{"formula": "HfTi₂CN₂", "sg": "No. 71", "case": "-0.8% biaxial strain parallel to (100)", "xc": "DFT (PBEsol)", "lattice constant a [Å]": 3.080, "lattice constant b [Å]": 4.355, "lattice constant c [Å]": 9.097, "density [g/cm³]": 8.552, "mean distance to the nearest neighbour [Å]": 2.152, "shortest distance from N to its first shell of neighbours [Å]": 2.152}
{"formula": "ordered Ga₀.₆₂₅Al₀.₃₇₅N", "sg": "No. 8", "case": "ε_[001] = -1%, uniaxial", "xc": "DFT (PBEsol)", "lattice constant a [Å]": 10.21, "lattice constant b [Å]": 6.323, "lattice constant c [Å]": 7.412, "density [g/cm³]": 5.120, "mean distance to the nearest neighbour [Å]": 1.910, "shortest distance from Ga to its first shell of neighbours [Å]": 1.925}
{"formula": "PtCr₂Se₂Te₄", "sg": "No. 156", "case": "+1.5% biaxial strain parallel to (0001)", "xc": "rev-vdW-DF2", "lattice constant a [Å]": 3.905, "lattice constant c [Å]": 16.42, "density [g/cm³]": 7.408, "mean distance to the nearest neighbour [Å]": 2.635, "shortest distance from Te to its first shell of neighbours [Å]": 2.679, "longest distance from Te to its first shell of neighbours [Å]": 2.735}
{"formula": "hcp Al", "case": "-1% biaxial strain parallel to (0001)", "xc": "DFT (PBEsol)", "lattice constant a [Å]": 2.799, "lattice constant c [Å]": 4.800, "density [g/cm³]": 2.751, "mean distance to the nearest neighbour [Å]": 2.799, "shortest distance from Al to its first shell of neighbours [Å]": 2.799, "longest distance from Al to its first shell of neighbours [Å]": 2.893, "experimental value": "unstrained Al (Fm-3m): density = 2.6989 g/cm³ (99.996% pure)"}
{"formula": "ordered LiTa₀.₅Nb₀.₅O₃", "sg": "No. 148", "case": "ε_[1-100] = +1.6%, uniaxial", "xc": "DFT (PBE)", "lattice constant a [Å]": 5.271, "lattice constant c [Å]": 13.78, "density [g/cm³]": 5.817, "mean distance to the nearest neighbour [Å]": 2.000, "shortest distance from Ta to its first shell of neighbours [Å]": 1.997, "longest distance from Ta to its first shell of neighbours [Å]": 2.004}
{"formula": "GeSi₂O₆", "sg": "No. 21", "case": "ε_[100] = +1.6%, uniaxial", "xc": "DFT (PBE)", "lattice constant a [Å]": 5.250, "lattice constant b [Å]": 9.082, "lattice constant c [Å]": 5.648, "density [g/cm³]": 2.772, "mean distance to the nearest neighbour [Å]": 1.640, "shortest distance from Si to its first shell of neighbours [Å]": 1.626}
{"formula": "ordered MoSe₁.₇₅Te₀.₂₅", "sg": "No. 8", "case": "ε_[001] = +1%, uniaxial", "xc": "r2SCAN+D3(BJ)", "lattice constant a [Å]": 26.97, "lattice constant b [Å]": 3.323, "lattice constant c [Å]": 5.821, "density [g/cm³]": 6.938, "mean distance to the nearest neighbour [Å]": 2.544, "shortest distance from Te to its first shell of neighbours [Å]": 2.699}
{"formula": "ordered CdS₀.₅Se₀.₂₅Te₀.₂₅", "sg": "No. 160", "case": "-1% biaxial strain parallel to (0001)", "xc": "DFT (PBEsol)", "lattice constant a [Å]": 4.238, "lattice constant c [Å]": 42.50, "density [g/cm³]": 5.429, "mean distance to the nearest neighbour [Å]": 2.568, "shortest distance from Cd to its first shell of neighbours [Å]": 2.505, "longest distance from Cd to its first shell of neighbours [Å]": 2.804}
{"formula": "Ti₃SrBa₂O₉", "sg": "No. 99", "xc": "DFT (PBE)", "lattice constant a [Å]": 3.966, "lattice constant c [Å]": 12.39, "density [g/cm³]": 5.537, "mean distance to the nearest neighbour [Å]": 2.079}
{"formula": "AlAsO₄", "sg": "No. 82", "case": "+1.6% biaxial strain parallel to (001)", "xc": "DFT (PBEsol)", "lattice constant a [Å]": 5.204, "lattice constant c [Å]": 7.478, "density [g/cm³]": 2.721, "mean distance to the nearest neighbour [Å]": 1.706, "shortest distance from O to its first shell of neighbours [Å]": 1.696, "longest distance from O to its first shell of neighbours [Å]": 1.757, "experimental value": "unstrained AlAsO4 (P3121): density = 3.25 g/cm³"}
{"formula": "TaSF₂", "sg": "No. 123", "case": "+2% biaxial strain parallel to (001)", "xc": "DFT (PBEsol)", "lattice constant a [Å]": 4.131, "lattice constant c [Å]": 4.655, "density [g/cm³]": 5.247, "mean distance to the nearest neighbour [Å]": 2.131, "shortest distance from S to its first shell of neighbours [Å]": 2.327, "longest distance from S to its first shell of neighbours [Å]": 2.327}
{"formula": "AlB2N2P", "sg": "Cm", "case": "-1% biaxial strain in the (001) plane", "xc": "r2SCAN+D3(BJ)", "lattice constant a [Å]": 12.83, "lattice constant b [Å]": 2.919, "lattice constant c [Å]": 8.718, "density [g/cm³]": 2.693, "mean distance to the nearest neighbour [Å]": 1.617, "shortest distance from P to its first shell of neighbours [Å]": 1.800}
{"formula": "TiMoSi2", "sg": "Pmc21", "case": "+0.75% biaxial strain in the (100) plane", "xc": "DFT (PBE)", "lattice constant a [Å]": 3.870, "lattice constant b [Å]": 4.915, "lattice constant c [Å]": 6.151, "density [g/cm³]": 5.676, "mean distance to the nearest neighbour [Å]": 2.502, "shortest distance from Ti to its first shell of neighbours [Å]": 2.544}
{"formula": "LuNaS₂", "sg": "No. 166", "case": "ε_[1-100] = +3%, uniaxial", "xc": "DFT (r2SCAN)", "lattice constant a [Å]": 3.971, "lattice constant c [Å]": 19.62, "density [g/cm³]": 4.957, "mean distance to the nearest neighbour [Å]": 2.743, "shortest distance from Na to its first shell of neighbours [Å]": 2.887, "longest distance from Na to its first shell of neighbours [Å]": 2.930, "experimental value": "unstrained LuNaS2 (R-3m): a = 3.891 Å (X-ray diffraction)"}
{"formula": "Mo2S2TeSe", "sg": "P3m1", "case": "+0.5% uniaxial strain along [11-20]", "xc": "rev-vdW-DF2", "lattice constant a [Å]": 3.292, "lattice constant c [Å]": 25.70, "density [g/cm³]": 6.352, "mean distance to the nearest neighbour [Å]": 2.491, "shortest distance from Te to its first shell of neighbours [Å]": 2.714, "longest distance from Te to its first shell of neighbours [Å]": 2.718}
{"formula": "YLaH₆O₆", "sg": "No. 174", "xc": "DFT (r2SCAN)", "lattice constant a [Å]": 6.414, "lattice constant c [Å]": 3.674, "density [g/cm³]": 4.184, "mean distance to the nearest neighbour [Å]": 1.184, "shortest distance from La to its first shell of neighbours [Å]": 2.538, "longest distance from La to its first shell of neighbours [Å]": 2.551}
{"formula": "Ge7Si3", "sg": "R3m", "case": "+1.6% biaxial strain in the (10-10) plane", "xc": "DFT (PBE)", "lattice constant a [Å]": 4.008, "lattice constant c [Å]": 49.85, "density [g/cm³]": 4.210, "mean distance to the nearest neighbour [Å]": 2.448, "shortest distance from Si to its first shell of neighbours [Å]": 2.390, "longest distance from Si to its first shell of neighbours [Å]": 2.472}
{"formula": "SnHfSi₂O₈", "sg": "No. 119", "xc": "DFT (PBEsol)", "lattice constant a [Å]": 6.541, "lattice constant c [Å]": 6.014, "density [g/cm³]": 6.213, "mean distance to the nearest neighbour [Å]": 1.713}
{"formula": "ZnMg₅O₆", "sg": "No. 12", "case": "+1% biaxial strain parallel to (001)", "xc": "DFT (PBE)", "lattice constant a [Å]": 10.09, "lattice constant b [Å]": 3.046, "lattice constant c [Å]": 8.479, "density [g/cm³]": 3.988, "mean distance to the nearest neighbour [Å]": 2.114, "shortest distance from O to its first shell of neighbours [Å]": 2.100}
{"formula": "SnTi₂Pb₃O₉", "sg": "No. 6", "case": "ε_[010] = +1.6%, uniaxial", "xc": "DFT (PBE)", "lattice constant a [Å]": 6.191, "lattice constant b [Å]": 3.925, "lattice constant c [Å]": 9.087, "density [g/cm³]": 7.421, "mean distance to the nearest neighbour [Å]": 2.026, "shortest distance from Pb to its first shell of neighbours [Å]": 2.453}
{"formula": "LaCa₇", "sg": "No. 187", "case": "-3% biaxial strain parallel to (0001)", "xc": "DFT (r2SCAN)", "lattice constant a [Å]": 7.607, "lattice constant c [Å]": 6.449, "density [g/cm³]": 2.155, "mean distance to the nearest neighbour [Å]": 3.786, "shortest distance from La to its first shell of neighbours [Å]": 3.803, "longest distance from La to its first shell of neighbours [Å]": 3.887}
{"formula": "KGeSbBr2", "sg": "P-6m2", "case": "at 1.5 GPa", "xc": "DFT (PBE)", "lattice constant a [Å]": 4.725, "lattice constant c [Å]": 9.109, "density [g/cm³]": 3.708, "mean distance to the nearest neighbour [Å]": 2.846, "mean distance from the Sb site to its 3 nearest neighbours [Å]": 2.728}
{"formula": "CdI2-type HfSe₂", "xc": "r2SCAN+D3(BJ)", "lattice constant a [Å]": 3.743, "lattice constant c [Å]": 6.199, "density [g/cm³]": 7.425, "mean distance to the nearest neighbour [Å]": 2.662, "experimental value": "a = 3.748, c = 6.159 Å (octahedral coordination), density = 7.46 g/cm³"}
{"formula": "GaIn₂PAs₂", "sg": "No. 71", "case": "at a pressure of 4 GPa", "xc": "DFT (PBEsol)", "lattice constant a [Å]": 3.798, "lattice constant b [Å]": 5.436, "lattice constant c [Å]": 11.45, "density [g/cm³]": 6.746, "mean distance to the nearest neighbour [Å]": 2.632, "shortest distance from In to its first shell of neighbours [Å]": 2.656}